CuAu-type copper indium diselenide was studied in PET-MAD-S 1.6 (machine-learned potential), where its cell volume per atom equals 24.6 Å³/atom. Experiment gives CuInSe2 (I-42d) a volume of 24.24 Å³/atom (diffraction).
Within PBEsol, β-molybdenum diboride in R-3m is found to have a cell volume per atom of 9.0 Å³/atom. Experiment gives MoB2 (P6/mmm) a volume of 8.36 Å³/atom (diffraction).
As2GaH2InRb2 in P3m1 (1 + 1 superlattice) was studied in PET-OMAD-S (machine-learned potential), where its cell volume per atom equals 24.2 Å³/atom.
CGaY3 in Pm-3m was studied in r2SCAN, where its cell volume per atom equals 22.9 Å³/atom.
Bi4TeSeS in R3m (1 + 1 superlattice) was studied in HSE06+D3(BJ), where its cell volume per atom equals 29.1 Å³/atom.
GeNi2SiTi2 in P2_1/m (2 + 2 superlattice) was studied in r2SCAN+rVV10, where its cell volume per atom equals 13.2 Å³/atom.
Within r2SCAN, Pt10CdIn in Cmmm (2 + 2 superlattice) is found to have a cell volume per atom of 15.9 Å³/atom.
Within LDA, BiNPb3 in P6_3/mmc is found to have a cell volume per atom of 25.1 Å³/atom.
Within r2SCAN, CrNi6W in P4/mmm (1 + 1 superlattice) is found to have a cell volume per atom of 11.2 Å³/atom.
Hf2RhZr3 in R-3m was studied in SevenNet-0 (machine-learned potential), where its cell volume per atom equals 21.5 Å³/atom.
Within HISS, Ir5Ti6W in Cmmm is found to have a cell volume per atom of 14.7 Å³/atom.
Within PBEsol, Cr6CuPt in P-4m2 (2 + 2 superlattice) is found to have a cell volume per atom of 11.8 Å³/atom.
Within r2SCAN, NTiW2 in P4/nmm is found to have a cell volume per atom of 13.0 Å³/atom.
TiNi5 in Cmmm was studied in HSE06, where its cell volume per atom equals 11.1 Å³/atom.
CuNiRh8 in P4/nmm (2 + 2 superlattice) was studied in r2SCAN, where its cell volume per atom equals 13.3 Å³/atom.
Within r2SCAN, GePtSiSnSr in P4mm (1 + 1 superlattice) is found to have a cell volume per atom of 21.6 Å³/atom.
Cd4SeTe3 in R3m was studied in PBEsol+U, where its cell volume per atom equals 32.8 Å³/atom.
Within PBEsol, Ag4SSe4Si2Te in Pmc2_1 (2 + 2 superlattice) is found to have a cell volume per atom of 24.1 Å³/atom.
MgZnO2 in P4/nmm (2 + 2 superlattice) was studied in HSE06, where its cell volume per atom equals 9.6 Å³/atom.
Within PBEsol, GeMg2O6Sn in C2/m (1 + 1 superlattice) is found to have a cell volume per atom of 10.0 Å³/atom.
CoHfNiZr in Amm2 was studied in r2SCAN, where its cell volume per atom equals 16.0 Å³/atom.
Ag2GaInO4 in P2/c (2 + 2 superlattice) was studied in SevenNet-l3i5 (machine-learned potential), where its cell volume per atom equals 13.9 Å³/atom.
Co4GaInNb4 in P4/m (1 + 1 superlattice) was studied in PBEsol, where its cell volume per atom equals 14.4 Å³/atom.
NaPoS2 in I4_1/amd was studied in PET-MAD-S 1.6 (machine-learned potential), where its cell volume per atom equals 24.0 Å³/atom.
Within LDA, B82-AlZr2 is found to have a cell volume per atom of 19.4 Å³/atom.
Within rSCAN, In4P2AsSb in I-4 is found to have a cell volume per atom of 28.4 Å³/atom.
Within PET-OMat-S (machine-learned potential), rock-salt KCl in Fm-3m is found to have a cell volume per atom of 32.5 Å³/atom. When it is measured, the volume is 31.08 Å³/atom (298 K, diffraction).
Within PBEsol, As2BaCaCd2MgSb2Sr in Cm (1 + 1 superlattice) is found to have a cell volume per atom of 27.9 Å³/atom.
HfZrNi2Si4 in P4mm was studied in r2SCAN+rVV10, where its cell volume per atom equals 14.9 Å³/atom.
Within PBEsol, CoFe4NiPt6 in P4/mmm (2 + 2 superlattice) is found to have a cell volume per atom of 13.2 Å³/atom.
CrMoP2 in P-3m1 (1 + 1 superlattice) was studied in LDA, where its cell volume per atom equals 12.8 Å³/atom.
Within PET-MAD-S 1.6 (machine-learned potential), FeB-type titanium monoboride is found to have a cell volume per atom of 10.6 Å³/atom. In the lab, it shows a volume of 10.67 Å³/atom (diffraction).